First-principles data

At the DFT-r2SCAN level, hexagonal BaIn2 (No. 191) (remark: without LO-TO splitting) shows a highest-frequency Γ mode without LO–TO splitting of 157 cm-1. At the DFT-PBEsol level, monoclinic FeCo3Pd2 (No. 10) (remark: without LO-TO splitting) shows a highest-frequency Γ mode without LO–TO splitting of 282 cm-1. At the PET-OMAD-S (machine-learned potential) level, rhombohedral CdGa4Bi4Se (No. 160) (in the unit cell of CdGa4Sb4Se) (remark: without LO-TO splitting) shows a highest-frequency Γ mode without LO–TO splitting of 248 cm-1. According to DFT (LDA), orthorhombic ZrGe (No. 63) ((001) in-plane biaxial strain of +3%) (remark: without LO-TO splitting) has a highest-frequency Γ mode without LO–TO splitting of 248 cm-1. According to rVV10, orthorhombic Cu2SnGeO6 (No. 25) (remark: not the ground state; without LO-TO splitting) has a highest-frequency Γ mode without LO–TO splitting of 702 cm-1. According to MACE-MPA-0 (machine-learned potential), orthorhombic Ba2Ga2O5 (No. 74) (remark: without LO-TO splitting) has a highest-frequency Γ mode without LO–TO splitting of 816 cm-1. At the DFT-r2SCAN level, tetragonal PdNi2Ga (No. 123) ((110) in-plane biaxial strain of +1.6%) (remark: without LO-TO splitting) shows a highest-frequency Γ mode without LO–TO splitting of 251 cm-1. According to DFT-HSE06, tetragonal FeCo2NiN (No. 123) (in the unit cell of FeCo2PdN) (remark: without LO-TO splitting) has a highest-frequency Γ mode without LO–TO splitting of 679 cm-1. According to BEEF-vdW, CuAu-type CuInS2 ((110) in-plane biaxial strain of +3%) (remark: without LO-TO splitting) has a highest-frequency Γ mode without LO–TO splitting of 272 cm-1. Measurements on unstrained CuInS2 (I-42d) find a highest zone-centre phonon of 328 cm⁻¹ (infrared spectroscopy). According to DFT-r2SCAN, monoclinic Sc3HfZr2Ni6 (No. 12) ((001) in-plane biaxial strain of -1%) (remark: without LO-TO splitting) has a highest-frequency Γ mode without LO–TO splitting of 254 cm-1. According to DFT-r2SCAN, InGaAl4P2As4 (Cm) (+1% biaxial strain in the (100) plane) (remark: without LO-TO splitting) has a highest-frequency Γ mode without LO–TO splitting of 423 cm-1. At the MACE-MPA-0 (machine-learned potential) level, orthorhombic HfTi2Re (No. 71) (remark: without LO-TO splitting) shows a highest-frequency Γ mode without LO–TO splitting of 263 cm-1.